First-principles data

formula & space group & measured & functional & volume [Å³ per atom] \\
\hline
KBaVO₄ & Pnma & volume = 17.08 Å³/atom (diffraction) & DFT (r2SCAN) & 17 \\
ZrReP & P6̄2m & - & DFT (r2SCAN) & 16 \\
Mo₃P & I4̄2m & volume = 14.46 Å³/atom (173 K, diffraction) & DFT (PBE) & 15 \\
IrCu4Ga & Cmmm & - & DFT (PBE) & 13 \\
Nd2O2Se & P-3m1 & volume = 19.12 Å³/atom (diffraction) & DFT (r2SCAN) & 20 \\
Rh₂InSn₃ & Cmmm & - & DFT (r2SCAN) & 20 \\
Cs₇Li₂Si₂O₈ & P1̄ & - & DFT (PBE) & 35 \\
2H-CuScO₂ & - & volume = 12.79 Å³/atom (250 K, diffraction) & DFT (r2SCAN) & 13 \\
Rh₆PbP₄ & P6̄m2 & - & DFT (PBE) & 15 \\
Ga2Zr2TeSe & P4mm & - & r²SCAN+rVV10 & 21 \\
Rh2GeSi & P21/m & - & DFT (r2SCAN) & 14 \\
Pb₆PtI₁₄ & P1̄ & - & rev-vdW-DF2 & 42 \\
KTaO3 & Pm-3m & volume = 12.69 Å³/atom (298 K, diffraction) & DFT (r2SCAN) & 13 \\
ScGa5(BO3)6 & C2 & - & DFT (r2SCAN) & 9 \\
LaCuS₂ & R3̄m & LaCuS2 (P21/c): volume = 20.86 Å³/atom (diffraction) & r²SCAN+rVV10 & 29 \\
Sr₂SnP₂ & Pnma & - & r²SCAN+rVV10 & 30 \\